Formula	Symmetry	Case	Method	Remark	Computed band gap [eV]	measured
C2F4	P21/c	-	hybrid DFT (HSE06)	-	6.46	-
GeIr2O6	P42/mnm	-	DFT (r2SCAN)	without spin-orbit coupling	0.08	-
Rb3SmSb2	Cmce	-	hybrid DFT (HSE06)	4f levels left out	1.69	-
Fe6C	C2/m	-	DFT (r2SCAN)	-	0.00	-
orthorhombic perovskite BaZrS3	-	-	DD-r2SCANH with spin-orbit coupling	-	1.93	band gap = 1.92 eV (single crystal, 295 K, band-to-band photoluminescence)
GeS2	F222	start: r²SCAN	GW (G0W0 from r2SCAN)	-	5.05	GeS2 (amorphous, glass): optical gap = 3.2 eV (approximate)
ErNi2ScO5	Pbam	-	r2SCAN+U	4f levels left out	3.32	-
LiScO2	I41/amd	-	hybrid DFT (HSE06)	-	5.82	-
ZnAl3O5	P6322	-	DFT (r2SCAN)	-	3.58	-
AuHfTiO5	P-1	-	hybrid DFT (HSE06)	-	1.42	-
Ba5CAs2	P21	-	DFT (r2SCAN)	-	0.08	-
wurtzite-derived BeCN2	-	-	hybrid DFT (HSE06)	-	6.91	-
ZB InAs	-	-	hybrid DFT (HSE06)	-	0.43	band gap = 0.42 eV (zinc blende)
Ru7C	R-3m	-	DFT (r2SCAN)	-	0.00	-
AlNO4	Cm	-	r2SCAN+rVV10	-	0.00	-
CuPt-ordered InGaP2	-	-	DFT (r2SCAN)	-	1.09	band gap = 1.85 eV (CuPt-ordered, 298 K, ordered alloy, smallest gap observed)
Ge3N4	Cmcm	-	DFT (r2SCAN)	-	0.00	-
B2As	C2/m	-	hybrid DFT (HSE06)	-	2.21	-
Ca2CuInGeAs	P21/m	-	DFT (r2SCAN)	-	0.00	-
La2RuN3	Immm	-	DFT (r2SCAN)	-	0.00	-
Pt3Se2	P-62m	-	r2SCAN+rVV10	-	0.00	-
SmAgUO5	P4/nmm	-	DFT (r2SCAN)	4f levels left out	0.00	-
Zr5B4	R-3m	-	DFT (r2SCAN)	-	0.00	-
NaTi(HF2)F4	P-1	-	hybrid DFT (HSE06)	-	6.65	-
AgPN2	I-42d	-	hybrid DFT (HSE06)	-	3.38	-
CrTaO4	Pmmm	-	hybrid DFT (HSE06)	-	0.00	CrTaO4 (alloy, P42/mnm): band gap = 2.82 eV (UV-vis diffuse reflectance)
BeTe	F-43m	-	hybrid DFT (HSE06)	-	2.67	band gap = 2.8 eV (indirect)
KSbSeS	P21/m	-	vdW-DF3-opt2	-	0.34	-
HfTiSbSe6	C2/m	-	r2SCAN+rVV10	-	0.24	-
FeGa3O6	P-6m2	-	hybrid DFT (HSE06)	-	3.15	Ga1.5Fe0.5O3 (alloy, C2/m): band gap = 2.78 eV (film, doped, optical transmission)
CaGeO3	I41/a	-	DFT (r2SCAN)	-	3.43	-
Sr2WO4S	P-1	-	DFT (r2SCAN)	-	2.51	-